First-principles data

Q: What does r2SCAN give for LiSrPt in Pnma?
A: The width of the hyperbolic range of photon energy is 0.00 eV, the chroma C* is 10, the lightness L* is 68, the redness a* is -6, the yellowness b* is -8 and the least plasma energy over polarisations is 2.84 eV.

Q: What does at 1064 nm, r2SCAN carried to HSE06's gap by Miller's rule give for Li2TlBi3F16 in P-4 (wavelength: 1064)?
A: The largest phase-matched effective d at 1064 nm is 6.24 pm/V, the phase-matched d²/n³ at 1064 nm is 8.78 pm²/V², the powder's d at 1064 nm is 5.53 pm/V and the largest d for like polarisations at 1064 nm is 7.56 pm/V.

Q: What does r2SCAN give for tetragonal TlReO4?
A: The electronic permittivity is 3.77.

Q: What does PBEsol, Reuss's bound at 300 K give for Ho5Ru2Cu3 in R-3m?
A: The Reuss bulk modulus at 300 K by PBEsol is 97.4 GPa.

Q: What does r2SCAN+rVV10 give for beta-TeI?
A: The calculated band gap is 0.83 eV.
Experimentally, it has a band gap of 0.78 eV (β, single crystal, thermal gap from conductivity, electrical conductivity vs temperature).

Task: estimate the r2SCAN result for h-BN in P63/mmc.
Answer: electronic permittivity by r2SCAN 3.88
When BN (P63/mmc) is measured, the electronic permittivity is 4.95 (hexagonal, in the basal plane).

Q: What does r2SCAN+rVV10 give for BaPt2Al2 in P4/nmm?
A: The volume is 20.8 Å³/atom.

Task: estimate the r2SCAN+rVV10 result for Bi2MgSe4 in I-4m2.
Answer: density 6.71 g/cm³, energy above competing phases 140 meV/atom and cohesive energy 3.13 eV/atom

Task: estimate the r2SCAN result for PbHfO3 in Pna21.
Answer: volume 14.1 Å³/atom
In experiments on PbHfO3 (Pbam), the volume is 14.10 Å³/atom (100 K, diffraction).

Task: estimate the r2SCAN result for ScPdSn in F-43m.
Answer: phonon-limited resistivity at 300 K 31.2 μΩ cm

Task: estimate the r2SCAN+rVV10, from the optical spectrum result for LiBi in P4/mmm.
Answer: plasma energy of the free electrons 8.79 eV

Task: estimate the r2SCAN result for VFeP in F-43m (remark: without LO-TO splitting).
Answer: top optical phonon 372 cm-1

Task: estimate the r2SCAN result for WSi2N4 in R3m.
Answer: electronic permittivity by r2SCAN 6.49

Q: What does HSE06 give for NaGeBrF2 in P21/m?
A: The calculated least direct gap is 4.11 eV.

Q: What does r2SCAN give for Li6Hg in R-3?
A: The share of sunlight that a flat surface absorbs is 18 %, the plasmonic quality −ε1/ε2 at 555 nm is 2.86, the reflectance at 555 nm is 82 %, the transmittance of daylight through a film 10 nm thick is 58 %, the contrast of the reflectance between polarisations at 555 nm is 8 points and the ratio of the second-greatest to the greatest of the three principal plasma energies is 1.

Task: estimate the PBEsol result for RbBO2 in Fd-3m.
Answer: volume 10.6 Å³/atom
Experimentally, RbBO2 (R-3c) has a volume of 16.12 Å³/atom (293 K, diffraction).